Simulation summary

| formula | space group | system | method | remark | result | experiment |
|---|---|---|---|---|---|---|
| K2HgSiTe4 | I-42m | - | MVS | doubtful | hole effective mass mh* harmonically averaged over directions 0.878 m0 | - |
| In4P2BiSb | #6 | Pm chemical order, 83% hetero-pairs | PET-MAD-S 1.6 (machine-learned potential) | - | ΔEf -0.20 eV per atom | - |
| Hf2GaN | #160 | - | DFT-r2SCAN | - | crystal density 11.93 g/cm^3; mean NN distance 2.389 angstrom; unit-cell parameter a 3.185 angstrom; c-axis lattice parameter 20.95 angstrom; average distance from the Ga site to its 12 nearest neighbors 3.035 angstrom | - |
| RuFe3Ga4 | #123 | - | DFT-HSE06 | doubtful: it relaxed to a cell whose proportions differ from the given one's by over 8% | DOS within ~0.2 eV of EF 0.265 states/eV per atom; spin polarisation of the electronic states near the Fermi level -29.93 %; maximum local spin moment 2.947 Bohr magnetons | - |
| C10H8N2 | P21/c | at 4.5 GPa | BEEF-vdW | - | V/N 8.9 Å^3/atom | C10H8N2 (P21/c) at ambient pressure: volume 10.67 Å³/atom (100 K, diffraction) |
| Pb4CdTe5 | #139 | - | DFT-r2SCAN | doubtful | hole effective mass mh* harmonically averaged over directions 0.170 m0 | - |
| MnCrF5 | #15 | - | MACE-MPA-0 (machine-learned potential) | - | V/N 13.6 Å^3/atom | volume 12.86 Å³/atom (diffraction) |
| CsRb3Gd4O8 | R-3m | - | DFT-PBEsol | - | hole effective mass mh* harmonically averaged over directions 1.124 m0; isotropic shear modulus μ (Hill approximation) 45.28 GPa; aggregate Young's modulus Y (VRH) 114.9 GPa; elastic tensor component C11 178.2 GPa; elastic tensor component C12 53.87 GPa; elastic tensor component C13 36.24 GPa | - |
| V2Au | #12 | -0.5% biaxial strain parallel to (100) | DFT-r2SCAN | - | DOS within ~0.2 eV of EF 0.943 states/eV per atom; elastic strain energy 0.562 meV atom⁻¹; average in-plane stress (σxx + σyy)/2 (tensile > 0) -1.184 GPa | - |
| SrIr3Ga2 | P6/mmm | - | DFT-PBEsol | - | elastic tensor component C44 82.29 GPa; VRH Poisson's ratio 0.297; longitudinal wave velocity of the polycrystalline aggregate 4.642 km s⁻¹; aggregate shear-wave velocity VS 2.494 km s⁻¹; elastic Debye temperature θD 319.5 K | - |
| Co2Al3 | #164 | - | PET-OMat-S (machine-learned potential) | - | ΔEf -0.45 eV per atom | - |
| MnPdNi | C2/m | - | GAM | - | DOS within ~0.2 eV of EF 0.626 states/eV per atom; spin polarisation of the electronic states near the Fermi level -53.30 %; maximum local spin moment 3.918 Bohr magnetons | - |
| Fr4K2ICl5 | P-3m1 | at 4 GPa | DFT-PBEsol | - | hole effective mass mh* harmonically averaged over directions 1.222 m0 | - |
| Al3PAsSb | P3m1 | - | rev-vdW-DF2 | - | V/N 24.5 Å^3/atom | - |
| Ba3SiAlSn2 | #44 | - | DFT-r2SCAN | - | DOS within ~0.2 eV of EF 0.486 states/eV per atom; isotropic shear modulus μ (Hill approximation) 22.22 GPa; aggregate Young's modulus Y (VRH) 54.97 GPa; VRH Poisson's ratio 0.237; longitudinal wave velocity of the polycrystalline aggregate 3.654 km s⁻¹; aggregate shear-wave velocity VS 2.146 km s⁻¹ | - |
| CdMg7S6Se2 | #156 | - | r2SCAN+rVV10 | - | electron effective mass m* 0.32 m0 | - |
| CoNi5Cu4 | P4/mmm | - | DFT-PBEsol | - | maximum local spin moment 1.651 Bohr magnetons | - |
| Mg2CdZn2Se5 | #119 | uniaxial [100] strain of +3.6% | r2SCANh | - | computed bandgap 2.54 eV | - |
| WVSSe2Te | #156 | - | r2SCAN+rVV10 | - | V/N 21.1 Å^3/atom | - |
| Cs3H2F | #69 | - | DFT-PBEsol | - | V/N 28.7 Å^3/atom | - |
| YGa2AlN4 | #82 | - | SevenNet-l3i5 (machine-learned potential) | - | V/N 13.0 Å^3/atom | - |
| CsMg4SbAs2 | #123 | +1% biaxial strain parallel to (100) | DFT-r2SCAN | - | V/N 29.4 Å^3/atom | - |
| La6CuAuAl6Si4 | P-62m | +4.5% biaxial strain in the (0001) plane | DFT-r2SCAN | - | unit-cell parameter a 7.587 angstrom; c-axis lattice parameter 8.548 angstrom; crystal density 5.331 g/cm^3; mean NN distance 2.900 angstrom; shortest center-to-vertex distance in the Al coordination polyhedron 2.664 angstrom; distance from aluminum to the furthest atom in its first coordination sphere 3.059 angstrom | - |
| C7H9NO2S | P1 | at 1 GPa | HSE06+D3 | doubtful | hole effective mass mh* harmonically averaged over directions 2.462 m0 | - |
| MgAuAg | I4mm | - | DFT-HSE06 | - | computed bandgap 0.00 eV | - |
| CaK2Se2 | #164 | +0.8% biaxial strain parallel to (10-10) | MS0 | - | elastic strain energy 0.351 meV atom⁻¹; average in-plane stress (σxx + σyy)/2 (tensile > 0) 0.271 GPa | - |
| Ca3ZnO | #221 | - | DFT-PBEsol | doubtful | isotropic shear modulus μ (Hill approximation) 34.52 GPa; aggregate Young's modulus Y (VRH) 84.53 GPa; elastic tensor component C11 85.38 GPa; elastic tensor component C12 34.00 GPa; VRH Poisson's ratio 0.224; longitudinal wave velocity of the polycrystalline aggregate 5.603 km s⁻¹ | - |
| Ba2BiAsO6 | #148 | lattice parameters set to Ba2BiSbO6 values | DFT-r2SCAN | doubtful | electron effective mass m* 0.30 m0 | - |
| AgF | - | nanosheet, strained -1% along both in-plane axes | DFT (LDA) | - | elastic strain energy 1.086 meV atom⁻¹; avg. in-plane σ2D (tension > 0) -0.440 N/m | - |
| CrOCl | - | nanosheet | DFT-r2SCAN | - | conduction band minimum below the vacuum level 4.97 eV | - |
| NbAgSi2 | #129 | - | HSE03+SOC | without LO-TO splitting | highest phonon wavenumber at q = 0 (without LO–TO splitting) 387 cm-1 | - |
| Ruddlesden-Popper Sr2FeO4 | - | uudd state | OFR2 | - | computed bandgap 0.00 eV | - |